{"formula": "L12 Pd3Fe", "sg": "Pm-3m", "xc": "PBE", "DOS near EF (about ±0.2 eV) [states/eV per atom]": 0.857, "average vF [10⁵ m/s]": 2.813, "spin polarization P close to the Fermi level [%]": -50.62, "polycrystalline shear modulus in the Voigt-Reuss-Hill approximation [GPa]": 68.16, "Young's modulus (Voigt–Reuss–Hill average) [GPa]": 180.4, "single-crystal elastic constant C11 [GPa]": 226.7, "experimental value": "C11 206 GPa (L12 ordered (Cu3Au type), 80 K)"}